Simulation summary

crystal; space group; case; measured; theory; remark; result
BaAg3Ge; I4mm; -; -; LDA; -; density of states within about 0.2 eV of the Fermi energy 0.397 states/eV per atom
B3As2N; P3m1; -; -; PET-OMat-S (machine-learned potential); -; cell volume per atom 11.4 Å^3/atom
In3GaNAs3; Cm; -; -; r²SCAN; -; formation energy per atom -0.14 eV atom⁻¹
Ga4AlP2As3; R3m; -3% biaxial strain in the (0001) plane; -; AK13; -; calculated smallest direct gap 1.990 eV
CdSnF6; Fm-3m; at a pressure of 16 GPa; CdSnF6 (R-3) at ambient pressure: volume = 15.06 Å³/atom (diffraction); WC; -; cell volume per atom 16.1 Å^3/atom
LiTlMoF6; P312; -; -; PBEsol; -; formation energy per atom -2.41 eV atom⁻¹
ZnInGaSe2STe; P1; -; -; r²SCAN; -; formation energy per atom -0.71 eV atom⁻¹
In2Al2NSb3; R3m; -; -; LAK; -; density of states within about 0.2 eV of the Fermi energy 0.127 states/eV per atom
ZnY2ScN; P4/mmm; -; -; SevenNet-l3i5 (machine-learned potential); -; highest Gamma-point phonon wavenumber of the calculated cell 423.7 cm-1
Ti6Al2As; P-62m; fixed Ti6Ga2As cell; -; HSE12s; -; calculated Eg 0.00 eV
ordered In0.5Al0.5Te; C2/m; -; -; PBEsol; -; harmonic average of the effective mass of holes over crystal directions 0.534 m0
LiLuTe2; R-3m; -; -; PET-MAD-S 1.6 (machine-learned potential); -; bulk modulus 36 GPa
ordered Ga0.5In0.5As0.25Sb0.75; R3m; -; -; MACE-MPA-0 (machine-learned potential); -; cell volume per atom 31.6 Å^3/atom
MgHg2Zn3Te6; P3m1; -; -; optPBE-vdW; doubtful: the gap is so narrow that the bands may be crossed or inverted; calculated Eg 0.10 eV
Ba2RuInO6; Fm-3m; +1.5% (111) biaxial strain, out-of-plane dimension fixed; -; r2SCAN+D3(BJ)-ATM; not the ground state; total magnetic moment per atom 0.30 μ_B/atom
InAl4P2As3; R3m; -; -; r²SCAN; -; calculated Eg 1.12 eV
BaAuAs; P6_3/mmc; -; -; PET-OMAD-S (machine-learned potential); -; formation energy per atom -0.91 eV atom⁻¹
ordered Mg0.25Hg0.5Zn0.25Se; P-42m; -; -; r²SCAN; -; average electron effective mass 0.08 m0
TiPt4Al; Cmmm; +3% biaxial strain in the (001) plane; -; EAM (force field); doubtful: it relaxed to a cell whose proportions differ from the given one's by over 8%; cell volume per atom 15.7 Å^3/atom
BeZnTe2; P-4m2; -; -; PBEsol; -; static dielectric constant 10.1
La4Ga4O4Se3S5; Pm; -; -; PBEsol; -; "transverse sound velocity vt of the polycrystalline aggregate 2.571 km/s; θD from the mean sound velocity 322.3 K"
ScAgPdIn; F-43m; -; -; MACE-MPA-0 (machine-learned potential); -; formation energy per atom -0.57 eV atom⁻¹
α-Sn; Fd-3m; -2.4% biaxial strain in the (001) plane; unstrained Sn (Fd-3m): band gap = 0 eV (at an unstated temperature); TM; -; calculated Eg 0.00 eV
Ga2AlBP4; P3m1; +3% (10-10) biaxial strain; -; WC; without LO-TO splitting; highest Γ-point phonon frequency 650 cm-1
ordered Cd0.75Zn0.25Se; P-43m; at a pressure of 10 GPa; -; MN15-L; -; calculated smallest direct gap 1.723 eV
AgHg2InS4; I-42m; -; -; LDA; -; cell volume per atom 24.0 Å^3/atom
ordered Mg0.2Zn0.8S0.8Se0.2; R3m; +1% (0001) biaxial strain; -; HSE06; -; calculated smallest direct gap 2.785 eV
Mg2ZrO4; C2/m; -; -; PBEsol; -; average electron effective mass 0.72 m0
BeZn4Te5; R3m; -; -; r²SCAN; -; cell volume per atom 27.4 Å^3/atom
ordered Mg0.75Cd0.25O; Cmmm; -; -; PBEsol; -; "lowest zone-center optical phonon frequency (negative if imaginary) 148.1 cm-1; mean clamped-ion dielectric constant 3.862; polarization-averaged long-wavelength refractive index 1.965"
tetragonal BaO2; I4/mmm; +1.2% shear strain between [001] and [110]; unstrained BaO2 (I4/mmm): highest zone-centre phonon = 843 cm⁻¹ (powder, Raman); r²SCAN; without LO-TO splitting; highest Γ-point phonon frequency 909 cm-1
FeCo5Te6; R-3; -; -; r²SCAN; -; cell volume per atom 17.2 Å^3/atom